{"formula": "RbCl2F", "sg": "P4/mmm", "case": "+0.5% uniaxial strain along [100]", "xc": "LDA", "atomic volume [Å3/atom]": 24}
{"formula": "TiMoReS6", "sg": "Cm", "case": "at 3 GPa", "xc": "r2SCAN+D3(BJ)", "atomic volume [Å3/atom]": 17}
{"formula": "HfNb5Pd2", "sg": "Immm", "case": "+2% biaxial strain in the (100) plane", "xc": "r2SCAN+SOC", "atomic volume [Å3/atom]": 18}
{"formula": "HfPd5", "sg": "Cmmm", "xc": "PET-OMat-S (machine-learned potential)", "atomic volume [Å3/atom]": 16}
{"formula": "Ta3Ga4", "sg": "Immm", "xc": "HSE12", "atomic volume [Å3/atom]": 16}
{"formula": "TaPd2", "sg": "Immm", "case": "-2.25% biaxial strain in the (100) plane", "xc": "PBEsol", "atomic volume [Å3/atom]": 15, "experimental value": "unstrained TaPd2 (Immm): volume = 15.36 Å³/atom (diffraction)"}
{"formula": "NiAs-type scandium monotelluride", "xc": "optB88-vdW", "atomic volume [Å3/atom]": 26}
{"formula": "Ti3S3Se2Te", "sg": "R3", "case": "at 0.5 GPa", "xc": "HSE06+D3(BJ)", "atomic volume [Å3/atom]": 20}